Computed values

Be4CdSe2Te3 [R3m]; PBEsol; volume 22 Å³ per atom
ZnCu2LiSc4 [R-3m, rhombohedral]; LDA; formation energy -0.2 eV per atom
wadsleyite (magnesium orthosilicate), pressure: 20 GPa; r²SCANh; onset of strong absorption (10 per μm) 8.801 eV; reflectance at 589 nm 5.775 %; refractive index at 589 nm 1.633; extinction coefficient at 589 nm 0.000; refractive index at 193 nm 1.756; extinction coefficient at 193 nm 0.000; vs observed: Mg2SiO4 (β, Imma) at ambient pressure: refractive index = 1.702 (polycrystal, at 589 nm, mean index, very fine-grained pseudo-isotropic sample)
Cs2PdF6 [Fm-3m], on the lattice of Fr2PdF6; r²SCAN (remark: doubtful); hole mass (harmonic mean over directions) 7.376 m_e
Au4PtSc5 [P4/mmm, tetragonal]; SCAN+rVV10; formation energy -1.2 eV per atom
B2 AlPd [Pm-3m, cubic], at the lattice parameters of PdGa; LDA; elastic constant C44 86.52 GPa; Poisson's ratio (Hill average) 0.357; longitudinal speed of sound in a polycrystal 5.523 km/s; transverse speed of sound in a polycrystal 2.604 km/s; elastic Debye temperature 361.9 K
TiCo4Ir3 [I4/mmm], at 9 GPa; PBEsol (remark: doubtful: it relaxed to a cell whose proportions differ from the given one's by over 8%); magnetic moment 0.7 μB per atom
Ni2RuAlC [P4/mmm, tetragonal]; MACE-MPA-0 (machine-learned potential); volume 11 Å³ per atom
Mg5Hg3S7Se [P3m1, trigonal], +2% isotropic strain within the (0001) plane; r²SCAN; calculated smallest direct gap 0.934 eV
HfLaSbO6 [P312, trigonal]; LDA; formation energy -3.0 eV per atom
MgPbSe2 [P4/mmm, tetragonal], P-1-type order, 67% pairs of dissimilar atoms; r²SCAN; volume 26 Å³ per atom
KRhBr6 [R-3]; PBEsol; formation energy -0.7 eV per atom
Ge2Sn3ZnO6 [P4mm], at 0.5 GPa; rVV10 (remark: doubtful); electron effective mass 0.67 electron masses
GaCrZrC [P3m1, trigonal]; r²SCAN+rVV10; magnetic moment 0.4 μB per atom
tetramanganese nitride [Pm-3m, cubic], +3% isotropic strain within the (110) plane; LDA; volume 10 Å³ per atom; vs observed: unstrained Mn4N (Pm-3m): volume = 11.57 Å³/atom (diffraction)
CTe2 [P42/mnm]; mTASK; electron effective mass 0.94 electron masses